ordered Cd0.8Zn0.2O (space group R-3m), +1.6% equibiaxial strain in (0001) | PBEsol | cell length a: 3.312 Å | c lattice constant: 39.60 Å | density ρ: 7.882 g/cm³ | average nearest-neighbour interatomic distance: 2.308 Å | shortest Zn–neighbor distance in the first coordination shell: 2.211 Å | maximum distance from Zn to its first-shell neighbors: 2.211 Å
GaInZn4O7 (space group P63/mmc) | PET-OMat-S (machine-learned potential) | mean atomic volume: 12 Å3/atom
VLiO2 (space group R3m) | PBE (remark: doubtful) | density ρ: 4.285 g/cm³ | average nearest-neighbour interatomic distance: 2.028 Å | cell length a: 2.780 Å | c lattice constant: 15.61 Å | ⟨d_NN⟩ (V site, 6-fold coordination): 2.013 Å [experiment: VLiO2 (R-3m): density = 4.4 g/cm³]
zinc-blende Si0.5Ge0.5 (space group F-43m), +1% equibiaxial strain in (001) | PBE | calculated direct band gap: 1.089 eV
rhombohedral lanthanum aluminate, +2.4% axial strain in the [1-100] direction | HSE06@PBE | calculated E_g: 5.3 eV [experiment: unstrained LaAlO3 (perovskite, R-3c): band gap = 5.6 eV]
ordered Mg0.5Cd0.5S0.5Se0.5 (space group P3m1) | HSE06@PBE | calculated E_g: 2.2 eV
hafnium germanate (space group I-4m2) | PBEsol | mean atomic volume: 12 Å3/atom [experiment: HfGeO4 (I41/a): volume = 10.34 Å³/atom (diffraction)]
HfBaGe2Cl (space group Cc), ε = +2.4% along [100], all other strain components zero | PBEsol | density of states N(E) averaged over approximately E_F ± 0.2 eV: 0.372 states/eV per atom | strain energy per atom: 2.423 meV atom⁻¹ | applied uniaxial stress (σ > 0 for tension): 1.460 GPa
Li3SbO4 (space group I4/mmm), +2.4% biaxial strain in the (001) plane, other dimensions held | PBEsol | strain energy per atom: 10.28 meV atom⁻¹ | mean biaxial stress (tension positive): 7.548 GPa
molybdenum ditelluride (space group Pa-3) | PBEsol | density of states N(E) averaged over approximately E_F ± 0.4 eV: 0.682 states/eV per atom | spin polarisation of the electronic states near the Fermi level: -43.31 % | maximum spin magnetic moment on a single atom: 1.620 Bohr magnetons
ordered Sn0.5Si0.5O2 (space group Cmmm), +0.8% equibiaxial strain in (100) | LDA | mean atomic volume: 10 Å3/atom
VTi2CrC4 (space group C2/m), (100) plane strained biaxially by +1.6%, remaining dimensions unchanged | MACE-MPA-0 (machine-learned potential) | strain energy per atom: 9.510 meV atom⁻¹ | mean biaxial stress (tension positive): 10.00 GPa
LiInS (space group P4/mmm) | WC | density of states N(E) averaged over approximately E_F ± 0.2 eV: 0.305 states/eV per atom | average Fermi velocity: 6.692 10⁵ m/s
InBSb2 (space group P3m1), under 4.5 GPa pressure | WC | density of states N(E) averaged over approximately E_F ± 0.2 eV: 0.314 states/eV per atom | average Fermi velocity: 5.825 10⁵ m/s
ordered Cd0.125Hg0.125Zn0.75S (space group P3m1) | PBEsol | mean atomic volume: 21 Å3/atom
ZrSiC2 (space group P63mc) | HSEsol | calculated E_g: 1.5 eV
AuCs2F4 (space group I4/mmm), (001) plane strained biaxially by +2.4%, remaining dimensions unchanged | LDA | density of states N(E) averaged over approximately E_F ± 0.2 eV: 0.329 states/eV per atom
MoWNbS6 (space group Cm) | r²SCAN+D3(BJ) | density of states N(E) averaged over approximately E_F ± 0.2 eV: 0.304 states/eV per atom
ordered Ge1.5Si1.5N4 (space group Pm), +2.4% equibiaxial strain in (100) | MACE-MPA-0 (machine-learned potential) | mean atomic volume: 12 Å3/atom
WVS2Se2 (space group P-6m2) | PBE (remark: doubtful: it includes the strain energy of another functional's geometry) | formation energy: -0.7 eV/atom
CdHg6Se3Te4 (space group R3m) | LAK | calculated E_g: 0.0 eV
c-boron phosphide, -1.5% axial strain in the [111] direction | GFN1-xTB (tight binding) | mean atomic volume: 12 Å3/atom [experiment: unstrained BP (F-43m): volume = 11.77 Å³/atom (diffraction)]
In2CuAuO4 (space group C2/m) | vdW-DF | electron effective mass m*: 0.52 m_e
InSc2N3 (space group I4/mmm) | SevenNet-l3i5 (machine-learned potential) | compression modulus: 185 GPa
Mo3WS8 (space group Pmm2), +1.6% biaxial strain in the (010) plane | rev-vdW-DF2 | hole eff. mass (directional harmonic avg.): 0.625 m_e
NiPd2PtSi2 (space group P-4m2), +0.75% equibiaxial strain in (100) | r2SCAN | calculated E_g: 0.0 eV
Bi2Sn2Ni3 (space group Cm) | LDA | compression modulus: 110 GPa
NbTa2N3 (space group P-6), -2.4% equibiaxial strain in (0001) | PBE (remark: doubtful) | density of states N(E) averaged over approximately E_F ± 0.2 eV: 0.104 states/eV per atom
C15 CaPd2 (space group Fd-3m), at 8 GPa | MACE-MPA-0 (machine-learned potential) (remark: without LO-TO splitting) | highest optical phonon frequency at Γ: 264 cm^-1
Zn2MgO3 (space group P3m1) | MACE-MPA-0 (machine-learned potential) | mean atomic volume: 12 Å3/atom
Cr2Tl (space group I4/mmm), +1.5% uniaxial strain along [001] | PBE (remark: without LO-TO splitting) | highest optical phonon frequency at Γ: 329 cm^-1
NaLiCl2 (space group Amm2) | PBEsol | density ρ: 2.058 g/cm³ | average nearest-neighbour interatomic distance: 2.493 Å | cell length a: 3.672 Å | b-axis length: 3.520 Å | c lattice constant: 12.59 Å | ⟨d_NN⟩ (Li site, 5-fold coordination): 2.569 Å